Computed values

1. CuVBr4 [Cmcm, #63]: r²SCAN+rVV10 calculated energy band gap 0.00 eV
2. GdNi2B2 [C2/c, #15]: r2SCAN formation enthalpy -0.55 eV/atom
3. NiPtGe2O6 [Cmmm, #65]: r²SCAN+U bulk modulus B0 208 GPa
4. RhPd [P-3m1, #164]: r2SCAN maximum atomic magnetic moment μ_max 1.31 Bohr magnetons, magnetic polarization J 0.69 T, magnitude of the spin polarisation of the Fermi-level density of states 19 %, energy change from FM to the most stable non-FM ordering 16 meV per magnetic atom
5. thallium calcium bromide [Pnma, #62]: HSEsol magnetic moment per atom 0.00 μB/atom
6. Rb2MgCl4 [I4/mmm, #139]: r²SCAN+rVV10 calculated density 2.84 g/cc, energy relative to the most stable decomposition products -3 meV atom⁻¹, crystal binding energy relative to isolated atoms 3.56 eV/atom
7. TeCl [C2/m, #12]: HSE06 calculated energy band gap 1.54 eV
8. NbMoB2 [Amm2, #38], (001) surface plane: r2SCAN E_surf 3.28 J/m²
9. CaFeO3 [Pnma]: PBE formation enthalpy -2.00 eV/atom
10. TlCu2TiF9 [Cmm2, #35]: r2SCAN calculated density 4.76 g/cc, energy relative to the most stable decomposition products 58 meV atom⁻¹, crystal binding energy relative to isolated atoms 4.26 eV/atom
11. Sr2CrGeO6 [P4/mmm, #123]: r²SCAN+U maximum atomic magnetic moment μ_max 1.66 Bohr magnetons, magnetic polarization J 0.00 T, energy change from FM to the most stable non-FM ordering -31 meV per magnetic atom
12. NaTlI2 [I4/mcm, #140]: HSE06 calculated energy band gap 2.39 eV
13. CsBeCl3 [Pm-3m, #221]: r2SCAN calculated density 3.69 g/cc, energy relative to the most stable decomposition products 395 meV atom⁻¹, crystal binding energy relative to isolated atoms 3.27 eV/atom
14. KSbO3 [R-3]: r²SCANh average volume per atom 15.2 Å³ per atom; vs measured: volume 15.11 Å³/atom (diffraction)
15. orthorhombic osmium diboride: PBE calculated energy band gap 0.00 eV; vs measured: band gap 0 eV (a metal, no gap)
16. HgHfSe2 [R-3m]: r²SCAN+rVV10 calculated energy band gap 0.60 eV
17. Li2V3O7 [P1]: r2SCAN calculated minimum vertical gap between the valence and conduction bands 0.66 eV
18. Ta6SnSb [Pm-3, #200]: PBE formation enthalpy -0.07 eV/atom
19. SrBi2Te2S2 [R-3m, #166]: r²SCAN+rVV10 calculated density 6.35 g/cc, energy relative to the most stable decomposition products 18 meV atom⁻¹, crystal binding energy relative to isolated atoms 3.51 eV/atom
20. Ca2MgP2 [Pmc21, #26]: r2SCAN magnetic moment per atom 0.00 μB/atom
21. LiSr2Be2N3 [Immm, #71]: r²SCAN+rVV10 average volume per atom 14.6 Å³ per atom
22. TaWFeB2 [Cmmm, #65]: r2SCAN magnetic polarization (J = μ_0M) from r2SCAN 0.00 T
23. MAX-phase Cr2GaN: PBEsol formation enthalpy -0.43 eV/atom
24. ScPd6Be [P4/mmm]: r2SCAN calculated density 9.81 g/cc, energy relative to the most stable decomposition products 131 meV atom⁻¹, crystal binding energy relative to isolated atoms 4.55 eV/atom, Fermi-level density of states 0.93 per eV per atom